First-principles data

Mn2CoNi (P4/mmm, No. 123), strained +2.4% in shear between [100] and [001] by PBEsol -> density of states within about 0.2 eV of the Fermi level 0.855 states/eV per atom, mean Fermi velocity 2.563 10⁵ m/s, spin polarisation near the Fermi level 39.88 %, largest spin moment on one atom 3.171 μB, energy relative to the unstrained cell 2.307 meV/atom, shear stress 2.744 GPa
InGa3TeSe3 (P3m1), +3% biaxial strain in the (0001) plane by PBE+D3(BJ) -> volume 27.9 Å³ per atom
Nb3W3C2N4 (Cm, No. 8), +2.25% (001) biaxial strain by r2SCAN -> longest distance from N to its first shell of neighbours 2.300 Å, strain normal to the (001) plane -1.359 %
ZnSiAs2 (I-42d), on the lattice of CdSiAs2 by LDA -> mean electron mass 0.03 electron masses
GaAl2B3P6 (P3m1, No. 156) by PBEsol -> lowest optical phonon at the zone centre (negative if imaginary) 58.90 cm⁻¹
Ca3Cu2NiSn3 (Imm2, No. 44) by PBE -> largest spin moment on one atom 0.000 μB
rock-salt potassium iodide, under 1.5 GPa by PBEsol -> volume 39.0 Å³ per atom [measured: KI (Fm-3m) at ambient pressure: volume 44.09 Å³/atom (diffraction)]
Ni3Cu3Sn2 (Pm, No. 6), +1% uniaxial deformation along [100] by r2SCAN -> lattice constant a 4.646 Å, lattice constant b 4.271 Å, lattice constant c 5.326 Å, density 9.493 g/cm³, mean distance to the nearest neighbour 2.572 Å, shortest distance from Cu to its first shell of neighbours 2.531 Å
RuO2 (ruthenium dioxide) (Pa-3, No. 205), under 3 GPa by PBEsol -> volume 9.2 Å³ per atom [measured: RuO2 (P42/mnm) at ambient pressure: volume 10.46 Å³/atom (diffraction)]
CoNi4Cu5 (P-6m2, No. 187), -1.5% (0001) biaxial strain by EAM (force field) -> volume 11.2 Å³ per atom
wurtzite beryllium oxide, +2.4% (0001) biaxial strain by PBE -> energy relative to the unstrained cell 11.77 meV/atom, mean in-plane stress, positive in tension 11.04 GPa
Co2PdPt (P21/m, No. 11) by MACE-MPA-0 (machine-learned potential) -> shear modulus (Hill average) 83.85 GPa, Young's modulus (Hill average) 221.8 GPa, Poisson's ratio (Hill average) 0.323, longitudinal speed of sound in a polycrystal 4.988 km/s, transverse speed of sound in a polycrystal 2.553 km/s, elastic Debye temperature 357.3 K
HfZrGe2O8 (I-4, No. 82) by PET-OMat-S (machine-learned potential) -> volume 10.7 Å³ per atom
Cr2RhP2O10 (P21/c, No. 14) by r2SCAN -> net moment 0.33 μB per atom
Zr4Se3Te5 (Pm, No. 6), same cell size and shape as Mo4Se3Te5 by rev-vdW-DF2 -> mean distance to the nearest neighbour 2.730 Å, mean distance from the Zr site to its 6 nearest neighbours 2.797 Å
ZrWS4 (P-6m2), +2% biaxial strain in the (0001) plane by GFN1-xTB (tight binding) (remark: doubtful: it relaxed to a cell whose proportions differ from the given one's by over 8%) -> density of states within about 0.2 eV of the Fermi level 0.199 states/eV per atom, energy relative to the unstrained cell 8.874 meV/atom, mean in-plane stress, positive in tension 3.640 GPa
NiAs-type CrTe (P63/mmc) by LDA -> net moment 1.78 μB per atom [measured: saturation moment per atom 1.25 μB]
C5Si7 (P3m1), +5.4% shear strain between [1-100] and [0001] by TPSS -> density of states within about 0.4 eV of the Fermi level 0.178 states/eV per atom
InGaO3 (R-3c) by PBEsol -> energy of formation -1.68 eV per atom
ZrTiO4 (zirconium titanate) (Pmn21, No. 31), strained +6.75% in shear between [100] and [010] by PBEsol -> mean electron mass 0.93 electron masses
CaMg2Bi2 (P-3m1, No. 164), -1.5% uniaxial deformation along [11-20] by PBEsol -> theoretical smallest direct gap 0.546 eV
Sn3Se2S4 (P-1) by WC -> theoretical smallest direct gap 1.173 eV
RbMg2AsS (I-4m2, No. 119) by r2SCAN0 -> theoretical band gap 2.50 eV
cubic rhenium trioxide, +2% strain along the [001] axis, no transverse cell relaxation by PBE -> lowest optical phonon at the zone centre (negative if imaginary) 296.5 cm⁻¹
BP (P63/mmc) by rVV10 (remark: without LO-TO splitting) -> top optical phonon 953 cm⁻¹ [measured: BP (zinc blende, F-43m): highest zone-centre phonon 794 cm⁻¹ (300 K, Raman scattering)]
Cs2ZrI6 (Fm-3m), +1.6% biaxial strain in the (001) plane by LDA -> energy relative to the unstrained cell 1.377 meV/atom, mean in-plane stress, positive in tension 0.317 GPa
Pt3NiGeSi3 (Pm, No. 6), strained +0.75% in shear between [001] and [010] by PBE -> density of states within about 0.2 eV of the Fermi level 0.281 states/eV per atom
TiSiC2 (P3m1, No. 156), -1.6% uniaxial deformation along [11-20] by PBEsol -> mean transverse strain 0.394 %
Ge2NBr, isolated sheet by HSE06@PBE -> ionization potential 5.14 eV
Mo6IrAu (Pm-3, No. 200) by PET-OMAD-S (machine-learned potential) -> shear modulus (Hill average) 93.20 GPa, Young's modulus (Hill average) 250.0 GPa, elastic constant C11 461.2 GPa, elastic constant C12 163.1 GPa, elastic constant C44 67.41 GPa
CoGaAl (F-43m, No. 216) by r2SCAN -> lowest optical phonon at the zone centre (negative if imaginary) 213.8 cm⁻¹
InGa2N3 (P63mc, No. 186) by PBEsol -> bulk modulus 164 GPa